First-principles data

1. tetragonal Cu4Hf3Nb (P4/mmm, No. 123): DFT (PBEsol) (remark: doubtful) largest spin moment on one atom 0.127 μB
2. cubic OSc3Ti (Pm-3m, No. 221), on the lattice of Sc3SnO: r2SCAN meta-GGA (remark: doubtful: differences from other cells or methods may come from unequal k-meshes, smearings or other settings) largest spin moment on one atom 1.665 μB
3. hexagonal CrCuO2 (P63/mmc, No. 194), +1.5% biaxial strain in the (0001) plane, other dimensions held: r2SCAN meta-GGA largest spin moment on one atom 2.758 μB [measured: CrCuO2 (R-3m): ordered moment 2.8 μB (for Cr, give or take 0.2, the largest moment of an elliptical helix, at 5 K, by neutron diffraction, on a single crystal)]
4. Co2P2O7 (P21/c): r2SCAN meta-GGA largest spin moment on one atom 2.731 μB
5. tetragonal CrInPt2 (P4/mmm, No. 123): DFT-LDA largest spin moment on one atom 3.392 μB
6. tetragonal AuMn3N (P-4m2, No. 115): HSE06 hybrid DFT largest spin moment on one atom 4.084 μB
7. monoclinic Se4V2Zr (Cm, No. 8): r2SCAN meta-GGA largest spin moment on one atom 2.400 μB
8. rhombohedral CaF6Re (R-3, No. 148): PBEsol+SOC largest spin moment on one atom 2.363 μB, largest orbital moment on one atom, in size 0.153 μB